Crystal; Symmetry; System; Functional; Remark; Atomic volume [Å³ per atom]; observed
luzonite-type In0.75Ga0.25As; P-43m, cubic; biaxially strained by -1.5% in the (001) plane; PET-OMat-S (machine-learned potential); -; 27.7; -
rhombohedral Hf3Nb2C5; R-3m, rhombohedral; under 5 GPa; PET-OMAD-S (machine-learned potential); -; 11.5; -
cubic CoPtAgAl; F-43m, cubic; -; r²SCAN; doubtful; 14.6; -
tetragonal Bi2O2Se; I4/mmm, tetragonal; -; GGA-PBEsol; -; 18.2; volume 18.49 Å³/atom (diffraction)
monoclinic ordered Sn0.1Si0.4Ge0.5; Cm, monoclinic; +3% [001] uniaxial strain; SevenNet-l3i5 (machine-learned potential); -; 23.5; -
alpha-Ga2O3; R-3c; -; PBEsol+U; -; 9.7; Ga2O3 (C2/m): volume 10.44 Å³/atom (273 K, diffraction)
monoclinic SnSi2O6; C2, monoclinic; biaxially strained by -0.8% in the (001) plane; revTPSS; -; 14.2; -
tetragonal ordered Sn0.2Si0.8C; I-4m2, tetragonal; biaxially strained by +0.75% in the (001) plane; GGA-PBE; -; 11.6; -